Calculated properties

Mo1 Ta3 W2 (Cmmm), (100) in-plane biaxial strain of +1% by PBEsol => average volume per atom 16.6 Å³ per atom
Hf5Ru4Co (P4/mmm) by r²SCAN => average volume per atom 16.5 Å³ per atom
Pb2 S1 Se5 Zn4 (Cm) by r²SCAN => average volume per atom 26.3 Å³ per atom
Al5 Cu1 Ni4 (P3m1), 2 GPa by r²SCAN => average volume per atom 12.5 Å³ per atom
Al1 Cl7 Se1 (P1) by r²SCAN+D3(BJ) => average volume per atom 26.5 Å³ per atom [lab value: volume = 28.02 Å³/atom (diffraction)]
Ge5 Hf4 V2 (Ibam) by PET-OMat-S (machine-learned potential) => average volume per atom 17.0 Å³ per atom
Br14 C20 N4 (P1̄), 3 GPa by r²SCAN+D3(BJ)-ATM => average volume per atom 16.7 Å³ per atom
infinite-layer LaNiO₂, uniaxial strain ε = +1.6% along [001] by optPBE-vdW (remark: doubtful) => average volume per atom 13.5 Å³ per atom
Be2 Cd3 S3 Te2 (I4̄m2) by r²SCAN => average volume per atom 24.2 Å³ per atom
C6 Cl2 N2 S4 (P2₁/c), 4 GPa by rVV10 => average volume per atom 14.3 Å³ per atom [lab value: C6 Cl2 N2 S4 (P21/c) at ambient pressure: volume = 16.90 Å³/atom (293 K, diffraction)]
B3 Fe6 N2 (R3̄m), 6 GPa by PBEsol => average volume per atom 9.1 Å³ per atom
C1 Ge4 Si3 (R3m), (112̄0) in-plane biaxial strain of -3% by PET-OMat-S (machine-learned potential) => average volume per atom 18.7 Å³ per atom
BaZnSi (P63/mmc) by r²SCAN => average volume per atom 27.0 Å³ per atom [lab value: volume = 26.90 Å³/atom (diffraction)]
Ge1 In2 O6 Pt1 (R3), uniaxial strain ε = +3.6% along [0001] by HISS+SOC => average volume per atom 11.9 Å³ per atom
Ba4As2S (Fd-3m) by PET-OMAD-S (machine-learned potential) => average volume per atom 42.7 Å³ per atom
As1 In5 Sb4 (R3m), (0001) in-plane biaxial strain of +3% by PET-MAD-S 1.6 (machine-learned potential) => average volume per atom 35.0 Å³ per atom